Calculated properties

Mn3Fe3Sn2 (space group P4mm)
functional: r2SCAN
remark: doubtful: it includes the strain energy of another functional's geometry
E_form: 0.11 eV per atom

In3Ga2AlSb6 (space group Cm)
functional: MACE-MPA-0 (machine-learned potential)
E_form: -0.13 eV per atom

Ho7Cr4Sn13 intermetallic (space group Pm, #6)
functional: PBE
E_form: -0.30 eV per atom

GaAlNP (space group Cm)
functional: r2SCAN
E_form: -0.68 eV per atom

CuZr2 (space group I4/mmm)
functional: LDA
E_form: -0.12 eV per atom
experiment: formation enthalpy -32.85 kJ/mol (high-temperature calorimetry)

21R-carborundum
functional: PW91
E_form: -0.26 eV per atom
experiment: SiC (phase not stated): formation enthalpy -65.3 kJ/mol (298 K)

V3GeS4O (space group P-6m2)
functional: PBEsol
remark: doubtful: it includes the strain energy of another functional's geometry
E_form: -0.60 eV per atom

ordered GaP0.5As0.25Sb0.25 (space group I-4, #82)
functional: PET-MAD-S 1.6+D3(BJ) (machine-learned potential)
E_form: -0.39 eV per atom

Sn2TaNb3Ge4Sb2 (space group I4mm)
functional: PBE
remark: doubtful: it includes the strain energy of another functional's geometry
E_form: -0.25 eV per atom

tantalum niobium carbide (Ta2NbC3) (space group Amm2, #38)
functional: SevenNet-0 (machine-learned potential)
E_form: -0.23 eV per atom

B2NP (space group R3m, #160)
functional: PBE
E_form: -0.26 eV per atom

ordered Sn0.2Si0.8C (space group P3m1, #156)
functional: MACE-MPA-0 (machine-learned potential)
E_form: 0.01 eV per atom

ZrSiC2 (space group P3m1, #156)
functional: PBEsol
E_form: -0.04 eV per atom

LiIn2Sn intermetallic (space group Fm-3m, #225)
functional: MACE-MPA-0 (machine-learned potential)
E_form: -0.09 eV per atom

strontium magnesium fluoride (SrMg2F6) (space group P-3m1, #164)
functional: PBEsol
E_form: -3.52 eV per atom

Li3SbTe3S (space group R3m, #160)
functional: PBEsol
E_form: -0.51 eV per atom